Computed values

Crystal	Symmetry	Case	measured	Functional	Remark	Result
trigonal Li$_{2}$ZnIn$_{4}$Se$_{4}$S$_{2}$	P$\bar{3}$m1	-	-	r2SCAN+rVV10	-	computed electronic band gap 1.24 eV
tetragonal Li$_{3}$Be$_{3}$As$_{2}$P	P4/nmm	temperature: 300	-	r²SCAN	-	phonon thermal conductivity κ$_{ph}$ in the direction where it is highest, from the Boltzmann equation with r2SCAN at 300 K 8.71 W m⁻¹ K⁻¹; isotope-pure κ$_{ph}$ at T = 300 K, averaged over directions (BTE, r2SCAN) 6.56 W m⁻¹ K⁻¹; relative weight of four-phonon processes in the scattering of heat-conducting phonons at 300 K (r2SCAN Boltzmann transport) 9.0 %; Λ$_{50}$ at 300 K (phonon BTE, r2SCAN) 14.6 nm; lattice thermal conductivity along the a axis at 300 K from the Boltzmann transport equation with r2SCAN 8.71 W m⁻¹ K⁻¹; lattice thermal conductivity along the b axis at 300 K (BTE, r2SCAN) 8.71 W m⁻¹ K⁻¹
rhombohedral CrTiO$_{3}$	R$\bar{3}$	-	-	r²SCAN	-	mass density 4.88 g/cc; cohesive energy per atom 6.13 eV atom⁻¹
tetragonal CuZn$_{2}$AlTe$_{4}$	I$\bar{4}$	-	-	r²SCAN	-	bulk modulus K 53 GPa
monoclinic SbAsO$_{4}$	C2/c	-	-	r2SCAN+rVV10	-	formation enthalpy -1.34 eV atom⁻¹
orthorhombic Cs$_{2}$PbSnBi$_{2}$	P2$_{1}$2$_{1}$2$_{1}$	-	-	r²SCAN	-	magnetic moment per atom 0.00 μB/atom
cubic Sc$_{2}$TcAu	Fm$\bar{3}$m	spin-orbit: if heavy	-	Ziman's formula (on r2SCAN's electron-phonon coupling, with PBEsol's spin-orbit correction)	-	temperature coefficient of the phonon-limited resistivity at 300 K (r2SCAN, with any spin-orbit correction) 0.372 % per K
tetragonal Hg$_{3}$Cd$_{3}$In	I4mm	(1 1 0) face	-	r²SCAN	-	work function Φ 3.88 eV
tetragonal Sn$_{5}$PoTe$_{4}$	I4mm	(1 1 0) face	-	r2SCAN+rVV10	-	surface formation energy 0.29 J/m2
rhombohedral RbPbF$_{3}$	R3c	-	-	HSE06 with spin-orbit coupling	-	uniaxial spin fraction at the CB edge (HSE06) 50 %; HSE06 spin-splitting energy ΔE at the CBM 385 meV; energy gap E$_{g}$ from the HSE06 hybrid functional with spin–orbit interaction 4.61 eV; HSE06 share of the spin texture along one axis near the VBM 50 %; spin splitting at the top of the valence band with the HSE06 hybrid functional 25 meV; linear-in-k spin-splitting parameter of the valence band edge from HSE06 0.31 eV Å
hexagonal CdBr	P6$_{3}$/mmc	-	-	HSE06+D3	-	formation enthalpy -0.64 eV atom⁻¹
hexagonal BaCu$_{2}$	P6/mmm	-	-	r²SCAN	-	V/N 24.5 Å³/atom
triclinic Rb$_{2}$GeH$_{2}$	P$\bar{1}$	-	-	r²SCAN	-	bulk modulus K 5 GPa
orthorhombic YWB$_{4}$	Pbam	-	-	HSE06	-	formation enthalpy -0.64 eV atom⁻¹
rhombohedral Mo$_{8}$BS$_{16}$Br$_{3}$	R3	-	-	r2SCAN+rVV10	-	modulus of elasticity in shear 23 GPa; Young's modulus E 59 GPa
orthorhombic CdGaSbS	Pmn2$_{1}$	-	-	r²SCAN	-	mass density 5.16 g/cc; energy relative to the most stable decomposition products 25 meV atom⁻¹; cohesive energy per atom 2.85 eV atom⁻¹
triclinic Mg$_{2}$HfZr$_{3}$N$_{6}$	P$\bar{1}$	-	-	r²SCAN	-	formation enthalpy -1.75 eV atom⁻¹
rhombohedral CoBe$_{8}$Ga	R$\bar{3}$m	-	-	r²SCAN	the magnetic order is undecided	magnetic moment per atom 0.06 μB/atom
trigonal Ba$_{5}$Ta$_{4}$O$_{15}$	P$\bar{3}$m1	-	optical gap 3.97 eV (hexagonal layered perovskite, powder, 298 K, UV-vis diffuse reflectance)	HSE06	-	computed electronic band gap 4.55 eV
cubic CoBe$_{4}$Al	F$\bar{4}$3m	-	-	r²SCAN	-	V/N 8.7 Å³/atom
orthorhombic (NO)(PF$_{6}$)	P2$_{1}$2$_{1}$2$_{1}$	-	-	r2SCAN+rVV10	-	mass density 2.77 g/cc; energy relative to the most stable decomposition products -41 meV atom⁻¹; cohesive energy per atom 3.97 eV atom⁻¹
orthorhombic BiTaO$_{4}$	-	-	-	DD-r2SCANH with spin-orbit coupling	-	offset of the lowest direct gap above the band gap computed with DD-r²SCANH 0.00 eV
cubic NaBiSe$_{2}$	Fd$\bar{3}$m	temperature: 600, bands: hse06, carriers: electrons, doping: 19	-	phonons at Γ and the response to a field (r2SCAN+rVV10)	-	ε$_{static}$ as supplied to AMSET 45.1; effective energy of the polar optical phonons 20 meV
tetragonal Cs$_{2}$CdTiO$_{4}$	I$\bar{4}$	-	-	r²SCAN	-	mass density 5.00 g/cc; energy relative to the most stable decomposition products 27 meV atom⁻¹; cohesive energy per atom 4.56 eV atom⁻¹
monoclinic ordered SnTe$_{0.5}$Se$_{0.5}$	P2$_{1}$/m	temperature: 900, carriers: electrons, doping: 19	-	AMSET, without screening, in r2SCAN with spin-orbit coupling	-	AMSET thermopower at n = 10¹⁹ cm⁻³ and T = 900 K -463 μV K⁻¹
tetragonal HgAl$_{2}$GeAs$_{4}$	I$\bar{4}$2m	-	-	HSE06	-	computed direct band gap 1.32 eV; computed energy gap including spin-orbit interaction 1.20 eV
orthorhombic GaTeCl	Pbca	-	-	a calculation of effective masses (r2SCAN on HSE06+D3's structure, without spin-orbit coupling)	-	separation ΔE between the top valence band and the next lower band at the hole band edge 0.05 eV
tetragonal Cs$_{2}$Au	I4/mmm	-	-	r2SCAN+rVV10	-	V/N 56.4 Å³/atom
D0a TiCu$_{3}$	-	-	-	r²SCAN	-	rms Fermi velocity 3.25 10⁵ m/s; a-axis plasma energy ħω_p 4.57 eV; b-axis plasma energy ħω_p 3.38 eV; c-axis plasma frequency 3.13 eV
Ca3Al2Ge3O12	C2	-	-	r²SCAN	-	splitting between the lowest and next conduction bands at the conduction band minimum 2.34 eV; smallest separation ΔE$_{min}$ to the next band for near-edge hole states 0.14 eV; minimum eigenvalue of the hole effective-mass tensor 4.02 mₑ; effective hole mass m$_{h}$* along the direction of largest mass 18.39 mₑ; magnitude of the exchange splitting of the valence band edge 0.00 eV; separation ΔE between the top valence band and the next lower band at the hole band edge 0.19 eV
rhombohedral LaThSbS	R3m	-	-	Meep, on r2SCAN	-	wire-grid polarisation extinction ratio for 193 nm light 26.7 dB; 193 nm transmittance as a wire-grid polarizer 28 %
Zn	Im-3m	-	Zn (P63/mmc): volume 15.21 Å³/atom (diffraction)	r²SCAN	-	V/N 14.4 Å³/atom